First-principles data

Task: estimate the r2SCAN result for ordered Hf$_2$In$_{0.5}$Ga$_{0.5}$C (R3m).
Answer: formation energy -0.75 eV/atom

Q: What does r2SCAN give for GaAsO$_4$ (I4$_1$md)?
A: The bulk modulus is 216 GPa.

Task: estimate the r2SCAN result for YCuSeS (P3m1).
Answer: formation energy -1.49 eV/atom

Task: estimate the r2SCAN result for ScW2C3 (P63/mcm).
Answer: product of λ and the phonons' mean square energy in r2SCAN 342 meV² and logarithmic mean energy of the phonons that couple in r2SCAN 14.8 meV

Task: estimate the HSE06 result for LT-HfMo$_2$O$_8$.
Answer: computed least direct gap 4.92 eV

Task: estimate the Boltzmann equation in r²SCAN+U result for TaMoO$_4$ (I4$_1$md) (temperature: 300).
Answer: mean width of the phonons, as a share of their frequency, at 300 K by the Boltzmann equation in r2SCAN+U 1.14 % and share of the lattice thermal conductivity that is tunnelling between modes at 300 K by the Boltzmann equation in r2SCAN+U 2.24 %

Q: What does r2SCAN give for Cs$_2$AuCl (Fm$\bar{3}$m)?
A: The volume is 37.8 Å³/atom.

Task: estimate the r2SCAN result for the (311) surface of Nb5ReNi2B6 (Amm2) (no spin).
Answer: surface energy 3.06 J/m2

Task: estimate the r²SCAN+U result for CsNi2CoO6 (Cmcm) (temperature: 300).
Answer: lattice thermal conductivity along c at 300 K by the Boltzmann equation in r2SCAN+U 1.14 W/(m K)

Q: What does r²SCAN, intrinsic part, bands filled at 300 K give for ScIr$_3$Te$_2$ (P$\bar{3}$m1)?
A: The spin Hall conductivity in r2SCAN is 439 ħ/e S/cm and the spin Hall conductivity in r2SCAN with the spin along its own flow is 249 ħ/e S/cm.

Task: estimate the phonons alone in r²SCAN, at 300 K result for Zr$_2$AlN MAX phase (spin-orbit: if heavy).
Answer: phonon-limited resistivity at 300 K in r2SCAN, with any correction for spin-orbit coupling 24.36 μΩ cm and mean free path of electrons at 300 K in r2SCAN, with any correction for spin-orbit coupling 7.1 nm

Task: estimate the r²SCAN+rVV10 result for KAlO$_2$ (Pna2$_1$).
Answer: computed band gap 4.72 eV

Q: What does HSE06 give for ZnSi$_3$P$_2$ (I$\bar{4}$m2)?
A: The computed band gap is 0.68 eV.

Q: What does r²SCAN+rVV10 give for the (11-20) surface of B2AsP (R3m)?
A: The ionization potential is 5.52 eV.

Task: estimate the Slack's formula on r²SCAN's elastic constants result for ScOF (P21/m).
Answer: lattice thermal conductivity at 300 K by Slack's formula 12.9 W/(m K)

Q: What does r²SCAN+rVV10 give for MgPd$_3$O$_6$ (Cmmm)?
A: The formation energy is -1.11 eV/atom.

Task: estimate the r2SCAN result for Ti3AlN (Cmcm).
Answer: volume 13.8 Å³/atom

Task: estimate the r²SCANh result for Zn$_3$Zr$_2$TiN$_6$ (Pna2$_1$).
Answer: magnetic moment 0.00 μB/atom

Q: What does PBEsol+U, of the electrons alone, at long wavelengths give for KBa$_7$Fe$_2$Ti$_3$Nb$_3$O$_{24}$ (R3m)?
A: The refractive index is 2.503 and the birefringence is 0.000.

Q: What does DD-r²SCANH with spin-orbit coupling give for InZrI3 (P-31m)?
A: The computed band gap is 1.53 eV.

Task: estimate the r²SCAN with the coupling to phonons result for LiMg$_2$Nb$_3$B$_{12}$ (P6/mmm) (spin-orbit: if heavy).
Answer: Sommerfeld coefficient γ in r2SCAN, with any correction for spin-orbit coupling 11.05 mJ/(mol K²)

Task: estimate the HSE06+D3 result for WS$_2$ (P6$_3$/mmc) (remark: without LO-TO splitting).
Answer: highest zone-center phonon 471 cm-1
In experiments on WS2 (P63/mmc), the highest zone-centre phonon is 438 cm⁻¹ (at 300 K, by infrared reflectance, on a pressed pellet).

Q: What does r²SCAN+U give for Cr$_4$Ti$_5$GeO$_{18}$ (P1)?
A: The computed band gap is 2.00 eV.

Task: estimate the r2SCAN result for Y2Zn17 (R-3m).
Answer: formation energy -0.28 eV/atom
Experiment gives Y2Zn17 (R-3m) a formation enthalpy of -533 kJ/mol (298 K, Zn vapour pressure).